First-principles data

compound & symmetry & case & method & remark & result & measured \\
\hline
Bi$_4$Se$_2$S & C2/m, monoclinic & - & r2SCAN+D3(BJ) & - & unit cell dimension a 7.320 Å; lattice constant b 4.226 Å; unit cell dimension c 13.76 Å; density 8.133 g/cm³; average nearest-neighbor distance 2.926 Å; avg. distance from Se to its 3 NNs 2.876 Å & Bi4Se2S (laitakarite, R-3m): density = 8.12 g/cm³ \\
HfZr$_{12}$Al$_3$ & P4/mmm, tetragonal & neutral Al vacancy (V$_{\mathrm{Al}}$) (site 2 of 2), 32-atom supercell, referenced to the pure elements & r2SCAN+D3(BJ)-ATM & - & formation enthalpy 3.77 eV & - \\
CdAs$_2$ & I4$_1$22, tetragonal & Ir on the Cd site (Ir$_{\mathrm{Cd}}$), 1 out of 8 & MACE-MPA-0 (machine-learned potential) & - & energy of substitution 1.09 eV & - \\
La$_4$Pt & I4/m, tetragonal & neutral interstitial H (H$_{\mathrm{i}}$), 25-atom supercell, referenced to the pure elements & r2SCAN & - & formation enthalpy -0.83 eV & - \\
Ge2HfTiO6 & R3m & neutral Ge vacancy (site 1 of 2), 40-atom cell, from the pure elements & HSE06 & doubtful: it includes the strain energy of another functional's geometry & formation enthalpy 3.05 eV & - \\
TaCoNiSi$_3$ & R3m, rhombohedral & Al on the Si site (Al$_{\mathrm{Si}}$) (next to 3 Co and 1 Ni), 1 out of 12 & HSE06 & - & energy of substitution 0.57 eV & - \\
W$_7$Mo$_5$ & Cmmm, orthorhombic & Re on the W site (Re$_{\mathrm{W}}$) (site 2 of 3), 1 out of 14 & PBEsol & - & DOS within ~0.4 eV of E$_F$ 0.595 states/eV per atom & - \\
Sc3ZnN & Cmcm & (110) surface, 9.4 Å film & PBEsol & - & calculated energy band gap 0.00 eV & - \\
W$_2$Ru$_3$Ir$_3$ & Pm, monoclinic & neutral W vacancy (V$_{\mathrm{W}}$) (site 1 of 2), 32-atom supercell, referenced to the pure elements & PBEsol & - & formation enthalpy 4.66 eV & - \\
NaBa$_3$TaO$_6$ & R-3c, rhombohedral & Zr on the Ta site (Zr$_{\mathrm{Ta}}$), 1 out of 4 & r2SCAN & - & unit cell dimension a 10.33 Å; unit cell dimension c 11.98 Å; average of the 6 shortest interatomic distances from the doping site 2.119 Å; relative change in volume per atom 0.968 % & - \\
Sr2IrPdO6 & P-1 & neutral Li interstitial, 30-atom cell, from the pure elements & r2SCAN & - & formation enthalpy -2.71 eV & - \\
cubic FeV$_2$O$_4$ & - & - & PBEsol & - & DOS within ~0.4 eV of E$_F$ 0.795 states/eV per atom; highest spin magnetic moment among all atomic sites 3.125 Bohr magnetons & - \\
Pt$_3$Cu$_2$ & P4/m, tetragonal & (110) slab, 17.2 Å thick film & HSE06 & - & work function φ 4.90 eV & - \\
NbSe$_2$I$_2$ & - & neutral Se vacancy (V$_{\mathrm{Se}}$) (site 1 of 2) in a sheet, 30-atom supercell, referenced to the pure elements & vdW-DF-cx & doubtful: it includes the strain energy of another functional's geometry & formation enthalpy 0.57 eV & - \\
Hf2NiP & P21/m & - & r2SCAN & - & calculated energy band gap 0.00 eV & - \\
CaCu$_2$Sb$_2$O$_4$Se$_2$ & P-1, triclinic & As on the Se site (As$_{\mathrm{Se}}$), 1 out of 8 & r2SCAN+D3(BJ) & doubtful & energy of substitution 1.01 eV & - \\
BaSe$_3$ & Cmcm, orthorhombic & (001) slab, 14.6 Å thick film & r2SCAN+D4 & - & ionization potential 4.50 eV & - \\
Fe$_7$Co$_2$ & P-3m1, trigonal & (10-10) slab, 3.4 Å thick film & HSE03 & doubtful: it includes the strain energy of another functional's geometry & surface formation energy 2.39 J/m² & - \\
SrMnGe & P4/nmm, tetragonal & (100) slab, 6.0 Å thick film & HSE12 & - & calculated energy band gap 0.00 eV & - \\
Pt$_4$PdCu$_4$ & I4/mmm, tetragonal & neutral interstitial H (H$_{\mathrm{i}}$), 27-atom supercell & r2SCAN & - & DOS within ~0.4 eV of E$_F$ 0.682 states/eV per atom & - \\
AgCu & R-3m & (11-20) surface, 4.1 Å film & r2SCAN & - & average nearest-neighbor distance 2.577 Å; film thickness t from the outermost nuclear positions 2.829 Å; closest atom–atom distance 2.367 Å & - \\
Zr$_4$CrZn$_3$ & P4/mmm, tetragonal & (110) slab, 11.6 Å thick film & PBEsol & - & surface formation energy 1.88 J/m² & - \\
CaY$_2$As$_2$ & P4/mbm, tetragonal & (101) slab, 10.5 Å thick film & HSE06 & doubtful: the gap is so narrow that the bands may be crossed or inverted & calculated energy band gap 0.14 eV & - \\
Ba$_2$NiBiO$_6$ & I4/mmm, tetragonal & - & PBEsol & doubtful & DOS within ~0.4 eV of E$_F$ 0.715 states/eV per atom & - \\
rhombohedral Al$_4$C$_3$ & R-3m, rhombohedral & Rh on the Al site (Rh$_{\mathrm{Al}}$) (4-fold site), 1 out of 28 & LDA & - & calculated widest band gap in the vicinity of the Fermi level 0.635 eV; calculated ε(lowest unoccupied) − ε(highest occupied) 0.635 eV & undoped Al4C3 (R-3m): band gap = 2.3 eV (single crystal, optical absorption) \\
Co$_8$In & I4/mmm, tetragonal & - & PBEsol & - & unit cell dimension a 7.576 Å; unit cell dimension c 3.558 Å; density 9.536 g/cm³; average nearest-neighbor distance 2.363 Å; closest atom–atom distance 2.327 Å & - \\
Ta$_5$W & Cmmm, orthorhombic & - & r2SCAN+SOC & - & DOS within ~0.2 eV of E$_F$ 1.091 states/eV per atom & - \\
VMo$_{11}$ & Immm, orthorhombic & (001) slab, 13.2 Å thick film & HSE06 & doubtful: it includes the strain energy of another functional's geometry & surface formation energy 3.21 J/m² & - \\
Rb2KTeH & P4/mmm & neutral K interstitial, 40-atom cell, from the pure elements & vdW-DF-cx & doubtful: it includes the strain energy of another functional's geometry & formation enthalpy 2.41 eV & - \\
MgTiIrGa & F-43m, cubic & (110) slab, 10.9 Å thick film & LDA & doubtful: it includes the strain energy of another functional's geometry & surface formation energy 2.09 J/m² & - \\
trigonal ThFr$_2$I$_6$ & No. 164 & - & PBEsol & - & arithmetic mean of the Voigt and Reuss shear moduli 4.37 GPa; VRH-averaged elastic modulus E 11.49 GPa; C$_{11}$ 20.90 GPa; C$_{12}$ 7.44 GPa; C$_{13}$ 5.04 GPa & - \\
Pb$_4$SnSSe$_4$ & R3m, rhombohedral & (11-20) slab, 6.4 Å thick film & TASK & - & electron affinity 3.17 eV & - \\